DFT results

| formula | space group | system | method | remark | result | experiment |
|---|---|---|---|---|---|---|
| Te4AsP3Cl4 | P3m1, trigonal | - | PBEsol+D3 | doubtful: it relaxed to a cell whose proportions differ from the given one's by over 8% | electron effective mass 0.18 m0 | - |
| Sn2Co2Ba | I4/mmm, tetragonal | in the BaIr2Sn2 lattice | r2SCAN+rVV10 | - | DOS near EF (about ±0.2 eV) 0.742 states/eV per atom; spin polarization near EF -25.37 %; maximum site-projected spin moment 1.660 μB | - |
| W2O2I7Br | P1 | - | r2SCAN+rVV10 | - | softest optical mode frequency at q = 0 (negative if unstable) 38.12 1/cm | - |
| TaCuN2 | I4_1/amd, tetragonal | - | PBEsol | - | ΔHf -0.57 eV/atom | - |
| In5As3Sb2 | R3m, rhombohedral | - | PET-MAD-S 1.6+D3(BJ) (machine-learned potential) | - | ΔHf -0.28 eV/atom | - |
| BiLaO4 | C2/c, monoclinic | - | HSE06 | - | computed bandgap 2.45 eV | - |
| Bi3AuCu2Sr6 | Immm, orthorhombic | - | r2SCAN+SOC | doubtful: it includes the strain energy of another functional's geometry | ΔHf -0.67 eV/atom | - |
| Na2MgHgF6 | R3 | - | RPA@r2SCAN | - | ΔHf -2.77 eV/atom | - |
| Au2RbCs3P2 | Pm, monoclinic | - | SevenNet-l3i5 (machine-learned potential) | - | Hill-averaged shear modulus GH 4.11 GPa; VRH-averaged elastic modulus E 11.15 GPa; Poisson's ratio (Voigt–Reuss–Hill average) 0.358; isotropic aggregate VP 1.853 km/s; transverse acoustic velocity vT in polycrystalline form 0.872 km/s; θD from the mean sound velocity 88.37 K | - |
| ZrNb2N3 | P4/nmm | - | rev-vdW-DF2 | - | DOS near EF (about ±0.4 eV) 0.417 states/eV per atom | - |
| alpha-LiAlO2 | R-3m | - | PBEsol | - | ΔHf -2.83 eV/atom | LiAlO2 (P41212): formation enthalpy -1190 kJ/mol (298 K, Kubaschewski's thermochemical tables) |
| GaAuSe2 | P4_2/m, tetragonal | - | LDA | doubtful: it relaxed to a cell whose proportions differ from the given one's by over 8% | electron effective mass 0.54 m0 | - |